Within r2SCAN meta-GGA, the Sc-Zr-Cu compound Sc3ZrCu2 (space group No. 123) is found to have a density of states within about 0.2 eV of the Fermi level of 0.824 states/eV per atom. Within HSE06 hybrid DFT, Ru3Sb (space group P63/mmc) is found to have a density of states within about 0.2 eV of the Fermi level of 1.012 states/eV per atom. Nb2Ti3Mn (space group R-3m) was studied in HSE06 hybrid DFT (remark: doubtful: the k-mesh, or the interpolation on it, may be too coarse), where its density of states within about 0.2 eV of the Fermi level equals 0.552 states/eV per atom. Within SCAN, the Pt-Pd-Ag-Zn compound PtPdAgZn (space group No. 47) is found to have a density of states within about 0.2 eV of the Fermi level of 0.373 states/eV per atom and a mean Fermi velocity of 7.028 10⁵ m/s. Within vdW-DF2, the Ba-Zn-Cu compound BaZnCu (space group No. 187) is found to have a density of states within about 0.2 eV of the Fermi level of 0.682 states/eV per atom and a mean Fermi velocity of 5.174 10⁵ m/s. the Pt-Pd compound PtPd5 (space group No. 187) was studied in HSE06 hybrid DFT, where its density of states within about 0.2 eV of the Fermi level equals 1.579 states/eV per atom. Within TM, C15 LaNi2 (space group Fd-3m) is found to have a density of states within about 0.2 eV of the Fermi level of 0.586 states/eV per atom. Within LAK, cubic BaMoO3 (uniaxial strain ε = -0.5% along [001]) is found to have a density of states within about 0.2 eV of the Fermi level of 0.420 states/eV per atom, an energy relative to the unstrained cell of -0.654 meV/atom and a uniaxial stress, positive in tension of -0.459 GPa. TiNb2Mn3 (space group P4/mmm) (+1% uniaxial strain along [100]) was studied in AM05, where its density of states within about 0.2 eV of the Fermi level equals 0.694 states/eV per atom, its spin polarisation near the Fermi level equals -20.17 % and its largest spin moment on one atom equals 0.257 μB. Within HSE06 hybrid DFT, the Mn-Ag compound MnAg8 (space group No. 139) (remark: not the ground state) is found to have a density of states within about 0.2 eV of the Fermi level of 0.264 states/eV per atom, a spin polarisation near the Fermi level of -9.05 % and a largest spin moment on one atom of 4.695 μB. Within BEEF-vdW, Nb4AlC2As (space group No. 187) is found to have a density of states within about 0.2 eV of the Fermi level of 0.393 states/eV per atom. the Co-Ni-Sn compound Co2NiSn4 (space group No. 166) (lattice fixed to that of Co2AgSn4) was studied in r2SCAN+rVV10, where its density of states within about 0.2 eV of the Fermi level equals 0.659 states/eV per atom. Within HISS, LaRu2B2 (lanthanum ruthenium boride) (space group No. 70) is found to have a density of states within about 0.2 eV of the Fermi level of 0.235 states/eV per atom. ZrPtS3Te (space group No. 156) (-0.5% isotropic strain within the (0001) plane) was studied in DFT-LDA, where its density of states within about 0.2 eV of the Fermi level equals 0.244 states/eV per atom, its energy relative to the unstrained cell equals 0.589 meV/atom and its mean in-plane stress, positive in tension equals -0.751 GPa. Within DFT-LDA, rock salt hafnium nitride (+1.6% axial strain along [111] at fixed cross-section) is found to have a density of states within about 0.2 eV of the Fermi level of 0.293 states/eV per atom, a mean Fermi velocity of 11.11 10⁵ m/s, an energy relative to the unstrained cell of 4.104 meV/atom and a uniaxial stress, positive in tension of 7.358 GPa. Experimentally, unstrained Al (Fm-3m) has a plasma energy of 14.98 eV, a plasma energy of 14.8 eV, a plasma energy of 14.76 eV (Drude parameter) and a product of resistivity and mean free path of 7.6 10⁻¹⁶ Ω m² (single crystal, by Fuchs' model, residual resistivity against thickness). Within OFR2, alpha-aluminum (uniaxial strain ε = -2.4% along [111]) is found to have a density of states within about 0.2 eV of the Fermi level of 0.368 states/eV per atom, a mean Fermi velocity of 14.69 10⁵ m/s, a Drude plasma energy (mean over directions) of 12.21 eV, a Drude plasma energy (in the basal plane) of 12.37 eV, a Drude plasma energy (along c) of 11.89 eV and a resistivity times mean free path, ρλ (mean over directions) of 5.191 10⁻¹⁶ Ω m². the Zr-Ir-Rh-In compound ZrIrRhIn (space group No. 119) was studied in rSCAN, where its density of states within about 0.2 eV of the Fermi level equals 0.260 states/eV per atom and its mean Fermi velocity equals 7.333 10⁵ m/s. YPd2AgGa2 (space group P-3m1) was studied in DFT-LDA, where its density of states within about 0.2 eV of the Fermi level equals 0.446 states/eV per atom. Within HISS+SOC, Pt5Zn (space group Cmmm) is found to have a density of states within about 0.2 eV of the Fermi level of 0.553 states/eV per atom. PtSi (platinum silicide) (space group No. 129) was studied in HSE06 hybrid DFT, where its density of states within about 0.2 eV of the Fermi level equals 0.100 states/eV per atom. ordered In0.5Al0.5P (space group No. 59) was studied in HSE06 hybrid DFT, where its density of states within about 0.2 eV of the Fermi level equals 0.313 states/eV per atom. Within r2SCAN meta-GGA, Y2ZrN3 (yttrium zirconium nitride) (space group No. 164) is found to have a density of states within about 0.2 eV of the Fermi level of 0.184 states/eV per atom. Within DFT (PBEsol), Pb2CdSnTe4 (lead cadmium tin telluride) (space group No. 99) (-2.4% isotropic strain within the (110) plane) is found to have a density of states within about 0.2 eV of the Fermi level of 0.129 states/eV per atom, an energy relative to the unstrained cell of 15.78 meV/atom and a mean in-plane stress, positive in tension of -3.594 GPa. Within TM, ScTe (scandium monotelluride) (space group No. 194) (+1.6% isotropic strain within the (0001) plane) is found to have a density of states within about 0.2 eV of the Fermi level of 0.573 states/eV per atom, an energy relative to the unstrained cell of 3.122 meV/atom and a mean in-plane stress, positive in tension of 1.270 GPa. Within AM05, NiAl2 (space group P-62m) (on the lattice of IrAl2) is found to have a density of states within about 0.2 eV of the Fermi level of 0.386 states/eV per atom. Within SCAN, MgAgSe2O6 (space group No. 12) (uniaxial strain ε = -1.2% along [100]) is found to have a density of states within about 0.2 eV of the Fermi level of 0.244 states/eV per atom. the Y-Cu-Sn compound YCuSn (space group No. 129) was studied in r2SCAN+SOC, where its density of states within about 0.2 eV of the Fermi level equals 0.290 states/eV per atom. Within r2SCAN+SOC, K2Ag4BiAs (space group Pmm2) is found to have a density of states within about 0.2 eV of the Fermi level of 0.075 states/eV per atom. Within optB88-vdW, the Sr-Zn compound Sr3Zn4 (space group No. 71) is found to have a density of states within about 0.2 eV of the Fermi level of 0.863 states/eV per atom. Within BEEF-vdW, TaNbVN3 (tantalum niobium vanadium nitride) (space group No. 174) is found to have a density of states within about 0.2 eV of the Fermi level of 0.266 states/eV per atom. the V-W compound V3W2 (space group No. 166) was studied in r2SCAN meta-GGA, where its density of states within about 0.2 eV of the Fermi level equals 1.020 states/eV per atom. the Hf-Ir-Ga compound HfIr2Ga (space group No. 139) (-2.4% isotropic strain within the (001) plane) was studied in r2SCAN meta-GGA, where its density of states within about 0.2 eV of the Fermi level equals 0.264 states/eV per atom, its mean Fermi velocity equals 8.523 10⁵ m/s, its energy relative to the unstrained cell equals 19.47 meV/atom and its mean in-plane stress, positive in tension equals -8.159 GPa.